Simulation summary

We ran AM05 on Nowotny–Juza lithium zinc phosphide and found that its theoretical E_gap is 1.21 eV. As measured, it has a band gap of 2.04 eV (direct).

When lanthanum tritelluride in Cmcm is calculated with rev-vdW-DF2, the formation energy per atom is -1.10 eV/atom.

When antiferroelectric orthorhombic lead hafnium oxide is calculated with DFT (LDA), the formation energy per atom is -2.82 eV/atom.

When AsSeI in P21/c is calculated with DFT-HSE06 (remark: it relaxed far from the starting structure), the formation energy per atom is -0.18 eV/atom.

When LiSn2As2 in R-3m is calculated with r2SCAN+D4, the longitudinal acoustic velocity (vL) is 3.37 km s⁻¹, the transverse sound velocity vt is 1.74 km s⁻¹ and the Debye temperature is 192 K.

We ran BLYP on cubic Laves phase lanthanum dialuminide and found that its orientation-averaged shear modulus G is 36.3 GPa, its Young's modulus of a randomly oriented polycrystal is 90.0 GPa, its ν_iso is 0.239, its elastic stiffness coefficient c11 is 116 GPa, its elastic stiffness coefficient c12 is 28.3 GPa and its elastic stiffness coefficient c13 is 28.3 GPa. In experiments on it, the C11 is 144 GPa.

When BaV2O6·H2O in P212121 is calculated with vdW-DF-cx, the orientation-averaged shear modulus G is 18.0 GPa, the Young's modulus of a randomly oriented polycrystal is 45.8 GPa, the ν_iso is 0.274, the elastic stiffness coefficient c11 is 62.2 GPa, the elastic stiffness coefficient c12 is 30.0 GPa and the elastic stiffness coefficient c13 is 22.8 GPa.

When Zr3Al in Pm-3m is calculated with vdW-DF-cx, the lattice parameter a is 4.338 Å. As measured, it has a = 4.37 Å (L1_2).

When H-phase Ti2CS is calculated with revPBE+D3, the orientation-averaged shear modulus G is 155 GPa, the Young's modulus of a randomly oriented polycrystal is 370 GPa, the ν_iso is 0.195, the elastic stiffness coefficient c11 is 367 GPa, the elastic stiffness coefficient c12 is 105 GPa and the elastic stiffness coefficient c13 is 120 GPa. Experimentally, it has a shear modulus of 125 GPa (hexagonal 211 MAX phase, ceramic, 300 K, ultrasonic echo-pulse), a Young's modulus of 293 GPa (polycrystal, sound velocity) and a Poisson's ratio of 0.16 (ultrasonic pulse-echo sound velocities).

We ran RPBE on hexagonal Sc3In and found that its spin magnetic moment μS on the scandium atom is 0.38 Bohr magnetons. In experiments on Sc3In (P63/mmc), the ordered moment is 0.066 μB (for Sc, magnetisation).

When B3 aluminum monophosphide is calculated with PET-OMat (a learned potential that was trained on PBE), at its own relaxed structure and not DFT's, the formation energy per atom is -0.63 eV/atom. In experiments on it, the formation enthalpy is -164.4 kJ/mol (zincblende, 298.15 K).

When alpha-tristrontium phosphate is calculated with PBE0, the theoretical E_gap is 8.16 eV.

When CsCu2I3 in Cmcm is calculated with PBE0, the cell volume per atom is 37.9 Å³/atom. In experiments on it, the volume is 34.94 Å³/atom (diffraction).

We ran B3LYP on K2AgIn3Se6 in C2/c and found that its lattice parameter a is 12.093 Å, its unit-cell parameter b is 12.042 Å, its c is 21.827 Å and its crystallographic angle β is 98.35 degrees.

When M-type hexaferrite BaM is calculated with DFT-r2SCAN, the magnetic moment per atom is 0.62 Bohr magnetons per atom. Measurements on it find a saturation moment per atom of 0.625 μB (M-type hexagonal ferrite (magnetoplumbite), 0 K).

When CaBi2 in Cmcm is calculated with optB88-vdW, the lattice parameter a is 4.754 Å, the unit-cell parameter b is 17.210 Å and the c is 4.556 Å. As measured, it has a = 4.721, c = 4.619 Å (ZrSi2-type orthorhombic, 273 K, Cmcm setting, powder X-ray diffraction, on the paper's own axes).